We ran HSE06+D3(BJ) on In2Sb2S3Se3 in R3m (on the lattice of Bi2Sb2S3Se3) and found that its calculated direct band gap is 1.500 eV.

We ran HSE06 on PtHfTiSe₆ in P312 and found that its calculated direct band gap is 1.225 eV.

When vacancy-ordered double perovskite rubidium hexachlorostannate ([001] axis strained uniaxially by -2%) is calculated with RS-DDH, the calculated direct band gap is 5.436 eV. In the lab, unstrained Rb2SnCl6 (Fm-3m) shows an optical gap of 4.42 eV (powder, diffuse reflectance).

We ran r²SCAN on AlBN₂ in P-4m2 ((110)-plane biaxial strain: +0.75%) and found that its calculated direct band gap is 3.624 eV.

When Li₃BrICl in Cc (+1.5% biaxial strain in (100), no Poisson relaxation) is calculated with HSE06, the calculated direct band gap is 5.422 eV.

We ran HSE06 on SnPb₅S₄Se₂ in P-3m1 ((11-20)-plane biaxial strain: +1.2%) and found that its calculated direct band gap is 0.690 eV.

We ran PBEsol+D3 on GaAl2P2As in I-4m2 (+4.5% uniaxial strain along [110]) and found that its calculated direct band gap is 1.379 eV.

We ran B1WC on Na2AgPO4 in I-42m and found that its calculated direct band gap is 4.238 eV.

We ran DD-RSH-CAM on Sr₃CaS₄ in P4/mmm ((100)-plane biaxial strain: +3%) and found that its calculated direct band gap is 4.235 eV.

We ran CAM-B3LYP on CdCu₂GeS₂Se₂ in Fmm2 ((001)-plane biaxial strain: -1.2%) and found that its calculated direct band gap is 3.908 eV, its energy relative to the unstrained structure is 1.779 meV per atom and its avg. in-plane stress (+ = tension) is -1.089 GPa.

We ran vdW-DF-cx on MgO in Fm-3m (+3.6% biaxial strain in the (110) plane, other dimensions held) and found that its calculated direct band gap is 3.705 eV. Measurements on unstrained MgO (rock salt, Fm-3m) find a band gap of 7.7 eV.

When CuMgP in F-43m is calculated with PBE0, the calculated direct band gap is 2.523 eV.

When Sr₂TiO₄ (strontium orthotitanate) in Pbam is calculated with evGW0@r2SCAN, the calculated direct band gap is 5.014 eV.

When Cs2MgH4 in I4/mmm (+1.2% biaxial strain in the (100) plane) is calculated with r²SCAN, the calculated direct band gap is 3.713 eV.

When half-Heusler BiRhTi is calculated with MS2, the calculated direct band gap is 1.638 eV.

We ran r2SCANh on SnHf₂SSe₅ in Cm ([010] axis strained uniaxially by +3%) and found that its calculated direct band gap is 1.171 eV.

We ran LDA on PtSn₂S₃Se₃ in P3m1 ([0001] axis strained uniaxially by +2.4%) and found that its calculated direct band gap is 0.987 eV.

When 2H-tin disulfide ([11-20], [1-100] shear strain component = +1.5%) is calculated with mTASK, the calculated direct band gap is 2.867 eV. When unstrained SnS2 (CdI2 type, P-3m1) is measured, the smallest direct gap is 2.88 eV (single crystal, forbidden direct transitions, optical absorption).

When Sn₂Cd₂P₃Sb in C2 ((010)-plane biaxial strain: +3%) is calculated with HSE06, the calculated direct band gap is 0.521 eV.

When cinnabar mercury telluride (+2% biaxial strain in (11-20), no Poisson relaxation) is calculated with PBEsol, the calculated direct band gap is 0.552 eV. As measured, unstrained HgTe (F-43m) has a band gap of 0.0 eV (300 K).

We ran r2SCANh on Cs₂ClBr in P4/mmm and found that its calculated direct band gap is 5.713 eV.

When wolframite-type scandium tantalate is calculated with GW (G0W0@HSE06), the calculated direct band gap is 6.502 eV.

When Al₂GaN₂P in Cm ((100)-plane biaxial strain: +2.4%) is calculated with B3LYP, the calculated direct band gap is 1.935 eV.

When Ca₄Si₂Se₇S in Pm (+1.6% biaxial strain in (100), no Poisson relaxation) is calculated with PBEsol0, the calculated direct band gap is 3.999 eV.